Computed values

Formula & Symmetry & Method & Remark & ΔE_f [eV atom⁻¹] & observed \\
\hline
tetragonal Y3In2Al & P4/mmm, tetragonal & hybrid DFT (HSE06) & - & -0.55 & - \\
tetragonal PbCd4Se5 & I-4, tetragonal & DFT (LDA) & doubtful: it includes the strain energy of another functional's geometry & -0.44 & - \\
cubic Cu5Ag & F-43m, cubic & DFT (r2SCAN) & - & 0.13 & - \\
rhombohedral ordered Sc0.5In0.5N & R-3m, rhombohedral & revTPSS & - & -0.87 & - \\
monoclinic Rb2AuCuSe2 & C2/m, monoclinic & r²SCAN+D3(BJ)-ATM & - & -0.83 & - \\
tetragonal ordered FeSn0.5Ge0.5 & P4/mmm, tetragonal & PET-OMat-S (machine-learned potential) & - & 0.23 & - \\
monoclinic Cd2Hg2Se2STe & Pm, monoclinic & PBEsol+D3(BJ) & - & -0.31 & - \\
tetragonal ZrMoN & P4/nmm, tetragonal & hybrid DFT (HSE06) & - & -1.22 & - \\
monoclinic Sr2SiGeO6 & P2_1, monoclinic & DFT (LDA) & doubtful: it includes the strain energy of another functional's geometry & -2.96 & - \\
tetragonal vanadium monoboride (VB) & I4_1/amd, tetragonal & DFT (LDA) & doubtful: it includes the strain energy of another functional's geometry & -0.89 & VB (Cmcm): formation enthalpy = -138.49 kJ/mol, or -0.71768 eV/atom (298 K) \\
tetragonal CsKLi2S2 & P4mm, tetragonal & MACE-MPA-0 (machine-learned potential) & - & -1.19 & - \\
orthorhombic ZrAuAg2 & Pmm2, orthorhombic & DFT-PBEsol & - & -0.21 & - \\
NiAg3 & P4/mmm & DFT (r2SCAN) & - & 0.18 & - \\
hexagonal Ta4GaC2P & P-6m2, hexagonal & MACE-MPA-0 (machine-learned potential) & - & -0.64 & - \\
orthorhombic Rb3TaTe2Po2 & Fmm2, orthorhombic & r²SCAN+D3(BJ)-ATM & - & -0.84 & - \\
Zr4Ag3AuZn4 & Imm2 & SevenNet-0 (machine-learned potential) & - & -0.24 & - \\
cubic Na3BiS4 & I-43m, cubic & hybrid DFT (HSE06) & - & -0.68 & - \\
cubic YZrAl4 & F-43m, cubic & rSCAN & doubtful: it includes the strain energy of another functional's geometry & -0.58 & - \\
orthorhombic Mg2Pb4S5Se & Pmm2, orthorhombic & hybrid DFT (HSE06) & - & -0.84 & - \\
Zr6PtBi2 & P-62m & DFT-PBEsol & - & -0.57 & - \\
hexagonal AgTlS & P-6m2, hexagonal & DFT-PBEsol & - & -0.19 & AgTlS (Pnma): formation enthalpy = -72.91 kJ/mol (298 K, EMF) \\
hexagonal InGaAlAs3 & P6_3mc, hexagonal & DFT (r2SCAN) & - & -0.46 & - \\
HgGaCl4 & P-1 & PET-MAD-S 1.6+D3(BJ) (machine-learned potential) & - & -1.19 & - \\
tetragonal Mg4Cu3In & P4/mmm, tetragonal & PET-OMAD-S (machine-learned potential) & doubtful: it relaxed to a cell whose proportions differ from the given one's by over 8% & -0.05 & - \\
orthorhombic Ga2SSe2 & Imm2, orthorhombic & DFT-PBEsol & - & -0.59 & - \\
orthorhombic ordered Ba0.25Sr0.75S & Cmmm, orthorhombic & PET-OMat-S+D3(BJ) (machine-learned potential) & - & -2.28 & - \\
trigonal ZnGeSb & P-3m1, trigonal & DFT-PBEsol & - & 0.13 & - \\
orthorhombic HfSnS2Se2 & Imm2, orthorhombic & MS0 & doubtful: it includes the strain energy of another functional's geometry & -0.90 & - \\
hexagonal TiVP & P-62m, hexagonal & vdW-DF & doubtful: it includes the strain energy of another functional's geometry & -0.87 & - \\
monoclinic Tl2In3Cl2Br3 & Cm, monoclinic & BEEF-vdW & - & -1.01 & - \\
KAsS2 & P-3m1 & SCAN & - & -0.68 & - \\
triclinic Cu2GaAlSeS3 & P1, triclinic & DFT (LDA) & doubtful: it includes the strain energy of another functional's geometry & -0.73 & - \\